With PBE, we obtain for Ag$_{5}$CuSn$_{2}$ (Pmm2) a ΔE$_{f}$ of 0.01 eV per atom.
Calculations on Ag$_{2}$As$_{2}$S$_{3}$Te$_{3}$ (Cm) with PBE yield a shortest Ag–X distance (X in the first shell) of 2.578 Å and a longest Ag–neighbour distance in the first coordination sphere of 3.055 Å.
With PBE+D4, we obtain for CdSe (Fm$\bar{3}$m) (started as Pmmn) a K$_{0}$ of 67 GPa. Experimentally, it has a bulk modulus of 74 GPa (6-coordinate, high-pressure phase).
Calculations on cubic Cs$_{3}$Sb (+2.4% uniaxial strain along [110]) with PET-OMAD-S (machine-learned potential) yield a volume per atom of 46.1 Å3/atom.
Calculations on TiMo$_{3}$Te$_{8}$ (P$\bar{6}$m2) with rVV10 yield a volume per atom of 27.0 Å3/atom.
With r2SCAN, we obtain for CuAu-type NiPt a net spin moment of 0.63 μB per atom. Experimentally, NiPt (disordered, Fm-3m) has a saturation moment per atom of 0.25 μB (disordered, vibrating sample magnetometer).
Calculations on GaAlInB5N8 (Pm) with PET-OMAD-S (machine-learned potential) yield a volume per atom of 8.2 Å3/atom.
Calculations on CrSb$_{2}$ (Fdd2) with PBE yield a near-Fermi-level density of states (DOS, window half-width ≈ 0.4 eV) of 0.323 states/eV per atom and a max. atomic spin moment m$_{s}$ of 2.632 μ_B. As measured, CrSb2 (phase not stated) has an ordered moment of 1.94 μB (for Cr, 4 K, neutron diffraction).
With r2SCAN, we obtain for BaTeF$_{6}$ (Fdd2) (-2% uniaxial strain along [010]) a volume per atom of 15.8 Å3/atom. Experiment gives unstrained BaTeF6 (Fdd2) a volume of 16.11 Å³/atom (diffraction).
With PBE, we obtain for ordered W$_{0.25}$Mo$_{0.75}$S$_{2}$ (P$\bar{6}$m2) (-2% biaxial strain in the (0001) plane) an average electron effective mass of 0.51 m₀.
With PBE, we obtain for SnSi$_{2}$Ge$_{3}$ (P3m1) (+2% biaxial strain in the (0001) plane) a near-Fermi-level density of states (DOS, window half-width ≈ 0.2 eV) of 0.043 states/eV per atom.
With PBE, we obtain for SrCuSb (F-43m) (remark: without LO-TO splitting) a maximum zone-center phonon frequency (no LO-TO splitting) of 149 cm-1.
With PET-OMAD-S (machine-learned potential), we obtain for AgPd$_{2}$AuIn$_{2}$ (P3m1) (+1.6% biaxial strain in the (11-20) plane) a volume per atom of 17.3 Å3/atom.
With B3LYP+D3(BJ), we obtain for NaNbO$_{2}$S (P4/mmm) (at 20 GPa) a calculated E$_{g}$ of 2.12 eV.
Calculations on InGa$_{5}$Al$_{2}$N$_{8}$ (I$\bar{4}$m2) (+1% biaxial strain in the (001) plane, other dimensions held) with PBEsol yield an average electron effective mass of 0.17 m₀.
Calculations on hexagonal La$_{2}$O$_{3}$ (P$\bar{3}$m1) (-2% uniaxial strain along [1-100]) with PBE+D3 yield a calculated min. direct gap of 3.992 eV. As measured, La2O3 (C-form, Ia-3) has an optical gap of 5.6 eV (film, onset of strong absorption, UV absorption edge).